{"formula": "HfSeI2", "sg": "R3m, no. 160", "xc": "DFT (PBEsol)", "remark": "doubtful: it relaxed to a cell whose proportions differ from the given one's by over 8%", "ε(0)": 14}
{"formula": "CoRh2Se2S2", "sg": "Imma, no. 74", "xc": "r²SCAN+rVV10", "remark": "doubtful: it includes the strain energy of another functional's geometry", "E_form [eV atom⁻¹]": -0.5}
{"formula": "mercuric telluride", "sg": "P3221, no. 154", "expt.": "HgTe (F-43m): band gap 0 eV (a semimetal, at an unstated temperature)", "xc": "TASK", "calculated min. direct gap [eV]": 1.277}
{"formula": "lanthanum nickel platinum oxide (La2NiPtO6)", "sg": "P21/c, no. 14", "case": "magnetic ordering: ferromagnetic", "xc": "DFT (r2SCAN)", "largest local magnetic moment (spin contribution) [μ_B]": 1.599}
{"formula": "C6NH6Br3", "sg": "P21/m, no. 11", "case": "(001) biaxial strain, ε = -1%", "expt.": "unstrained C6NH6Br3 (P21/m): volume 14.00 Å³/atom (133 K, diffraction)", "xc": "r²SCAN+D3(BJ)", "average volume per atom [Å3/atom]": 14}
{"formula": "Y3ScO6", "sg": "R-3", "case": "+1.5% biaxial strain in the (10-10) plane", "xc": "hybrid DFT (HSE06)", "calculated min. direct gap [eV]": 6.053, "ΔE vs. the undeformed cell [meV per atom]": 5.042, "avg. in-plane stress (+ = tension) [GPa]": 3.976}
{"formula": "Mg-Y-Ni compound MgY2Ni9", "sg": "R3m, no. 160", "case": "(10-10) biaxial strain, ε = +1.5%", "xc": "DFT (r2SCAN)", "calculated band gap E_g [eV]": 0.0}
{"formula": "Ag2GeSiTe4", "sg": "Fmm2", "case": "+1% uniaxial strain along [001]", "xc": "hybrid DFT (HSE06)", "calculated min. direct gap [eV]": 0.671}
{"formula": "Np-Al-Ga compound NpAlGa", "sg": "P6/mmm, no. 191", "case": "(0001) biaxial strain, ε = +1.2%", "xc": "PBEsol+SOC", "average DOS within approximately ±0.4 eV of the Fermi level [states/eV per atom]": 1.364, "largest local magnetic moment (spin contribution) [μ_B]": 3.235, "maximum on-site orbital magnetic moment (absolute value) [μ_B]": 2.452}
{"formula": "FeCoAl2", "sg": "I41/amd", "xc": "DFT (LDA)", "bulk modulus K [GPa]": 207}
{"formula": "scandium copper selenide (ScCuSe2)", "sg": "R-3m, no. 166", "xc": "DFT (PBEsol)", "elastic tensor component C44 [GPa]": -0.59}
{"formula": "Sc2Bi2Sb2S9", "sg": "Cm, no. 8", "xc": "r²SCAN+D3(BJ)", "remark": "doubtful", "conduction-band effective mass [m_0]": 0.85}
{"formula": "barium cerium oxide (Ba3Ce4O9)", "sg": "R3, no. 146", "xc": "MACE-MPA-0 (machine-learned potential)", "elastic tensor component C44 [GPa]": 25.71, "ν_H": 0.314, "longitudinal wave velocity of the polycrystalline aggregate [km/s]": 4.465, "isotropic aggregate V_S [km/s]": 2.325, "Θ_D (elastic) [K]": 290.2}
{"formula": "ordered Sr0.5Ca1.5IrAgN", "sg": "Fmmm, no. 69", "xc": "DFT (PBEsol)", "Θ_D (elastic) [K]": 306.6}
{"formula": "AlGaTeSSe", "sg": "Pc, no. 7", "xc": "PET-OMat-S+D3(BJ) (machine-learned potential)", "average volume per atom [Å3/atom]": 28}
{"formula": "SnPbMg2Se2Te2", "sg": "P3m1, no. 156", "case": "(0001) biaxial strain, ε = -2%", "xc": "PET-OMAD-S (machine-learned potential)", "average volume per atom [Å3/atom]": 30}